PET-OMat-S (machine-learned potential) run on HfTi7B4N4 (Cm) finished: G_H = 151.8 GPa, E_VRH = 370.1 GPa, ν_H = 0.219, polycrystalline longitudinal sound velocity = 8.329 km s⁻¹, transverse wave speed c_T in a polycrystalline solid = 4.998 km s⁻¹, Debye temperature Θ_D from the average sound velocity = 752.6 K
PET-OMat-S (machine-learned potential) run on antiperovskite La₃InN (Pm-3m), +1.5% (001) biaxial strain finished: V/N = 28 Å³ per atom; vs experiment: unstrained La3InN (Pm-3m): volume 26.96 Å³/atom (diffraction)
PET-MAD-S 1.6 (machine-learned potential) run on NbCu₃ (Fm-3m) finished: elastic stiffness c44 = 77.65 GPa, ν_H = 0.380
PBEsol run on Pb₂B₂SiO₇ (P-42₁m) finished: formation energy = -2.2 eV atom⁻¹
M08-SO run on ordered MgTe₀.₇₅S₀.₂₅ (Amm2) finished: computed band gap E_g = 3.8 eV
PET-OMat-S+D3(BJ) (machine-learned potential) run on RuIn₃ (P4₂/mnm), +2% (110) biaxial strain finished: V/N = 23 Å³ per atom
PET-OMat-S (machine-learned potential) run on MoW₂Ge (Ama2) (remark: without LO-TO splitting) finished: highest Γ-point phonon frequency = 283 cm^-1
HSE06+D3(BJ) run on C28H15N5 (P-1), at 1 GPa (remark: doubtful) finished: computed band gap E_g = 0.4 eV